Simulation summary

Formula  Symmetry  System  Method  Remark  Result  measured
BaO8SnV2  #164  in the BaTiV2O8 lattice  PBEsol  -  bulk elastic modulus 93 GPa  -
chalcopyrite silver aluminum sulfide  #122  ε_biax = -1% in the (100) plane  PET-OMat-S+D3(BJ) (machine-learned potential)  -  volume 20.7 Å³ per atom  unstrained AgAlS2 (I-42d): volume = 20.80 Å³/atom (diffraction)
SiBr4  C2/c  at 8 GPa  mBEEF  doubtful  directional harmonic mean hole mass ⟨1/mh*⟩⁻¹ 1.344 m_e  -
Pt3Sb2Zn  #63  -  PBEsol  -  density of states within about 0.4 eV of the Fermi energy 0.396 states/eV per atom  -
In5Zn  Pmma  on the lattice of Mg5Zn  HSE12s  -  calculated energy band gap 0.00 eV  -
Nb2TaMo  Fm-3m  -  PBEsol  -  lowest optical phonon frequency at Γ (imaginary shown as negative) 170.6 cm⁻¹  -
Rh2Co8Ni  C2/m  -  PET-OMat-S (machine-learned potential)  -  formation energy from the elements 0.04 eV/atom  -
Fe4MoTa  #164  -  MACE-MPA-0 (machine-learned potential)  -  C44 68.84 GPa; Poisson's ratio (Voigt–Reuss–Hill average) 0.325; vL (polycrystal) 5.197 km/s; polycrystalline transverse sound velocity 2.647 km/s; θD^el 378.1 K  -